| formula | space group | case | theory | remark | result | measured |
|---|---|---|---|---|---|---|
| monoclinic CuZn₂La₂ | C2/m, monoclinic | - | DFT (r2SCAN) | - | density of states within about 0.2 eV of the Fermi level 0.721 states/eV per atom | - |
| tetragonal Al₂CuRu | P4/mmm, tetragonal | - | WC | - | elastic constant C13 123.5 GPa; elastic constant C33 247.2 GPa; elastic constant C44 111.8 GPa; Poisson's ratio (Hill average) 0.271; longitudinal speed of sound in a polycrystal 6.494 km/s; transverse speed of sound in a polycrystal 3.638 km/s | - |
| hexagonal Sn₃NiRh₂La₃ | P-62m, hexagonal | - | hybrid DFT (HSE06) | - | bulk modulus 97 GPa | - |
| Pt5Cu | Amm2 | - | MEAM (force field) | - | elastic Debye temperature 250.5 K | - |
| orthorhombic Sc₂K₂O₂TeS | Pmm2, orthorhombic | - | r²SCAN+rVV10 | doubtful: it includes the strain energy of another functional's geometry | formation energy -2.1 eV per atom | - |
| orthorhombic RuCr₃Nb₂Mn₂ | Pmmm, orthorhombic | - | DFT (PBEsol) | doubtful | longitudinal speed of sound in a polycrystal 6.134 km/s; transverse speed of sound in a polycrystal 3.417 km/s; elastic Debye temperature 478.5 K | - |
| cubic MnKCl₃ | - | - | hybrid DFT (HSE06) | - | hole mass (harmonic mean over directions) 1.069 m_e; largest spin moment on one atom 4.575 μB | MnKCl3 (α, Pnma): ordered moment 4.6 μB (for Mn) |
| trigonal Pb₂V₆O | P-3m1, trigonal | lattice fixed to that of Ti₆Pb₂O | PBEsol+DMFT | - | largest lasting moment of a d shell in the paramagnet 0.463 μB; largest instantaneous moment of a d shell 1.982 μB; mass enhancement of the quasiparticles 1.633 | - |
| rhombohedral CB₄Cl₆O | R3m, rhombohedral | at 1 GPa | MACE-MPA-0+D3(BJ) (machine-learned potential) | - | volume 20 Å³ per atom | CB4Cl6O (R3m) at ambient pressure: volume 22.69 Å³/atom (292 K, diffraction) |
| WMo2Se6 | P-6m2 | +3% biaxial strain in the (0001) plane | HSE06+D3 | - | lattice constant a 3.362 Å; lattice constant c 20.05 Å; density 7.189 g/cm³; mean distance to the nearest neighbour 2.530 Å; shortest distance from W to its first shell of neighbours 2.534 Å; longest distance from W to its first shell of neighbours 2.534 Å | - |
| rhombohedral HfZnO₃ | R3c, rhombohedral | - | DFT (PBEsol) | - | shear modulus (Hill average) 79.19 GPa; Young's modulus (Hill average) 208.4 GPa; elastic constant C11 314.2 GPa; elastic constant C12 153.6 GPa; elastic constant C13 128.8 GPa | - |
| tetragonal Bi₃In₃Pd | I4mm, tetragonal | - | vdW-DF2 | doubtful | density of states within about 0.2 eV of the Fermi level 0.471 states/eV per atom | - |
| tetragonal ordered Hg₀.₆Zn₀.₄S | I-4m2, tetragonal | under uniaxial strain of +0.5% in the [001] direction | MS0 | - | theoretical smallest direct gap 0.556 eV | - |
| trigonal MnPb₂O₃ | P-3m1, trigonal | lattice fixed to that of Ba₂MnO₃ | DFT (PBEsol) | - | magnetic moment 0.8 μB per atom | - |
| cubic Ag₃Cd | Pm-3m, cubic | - | DFT (PBEsol) | - | theoretical band gap 0.0 eV | - |
| trigonal Zn₃Al₃Si₂TaO₁₄ | P321, trigonal | - | DFT (r2SCAN) | - | electron effective mass 0.47 electron masses | - |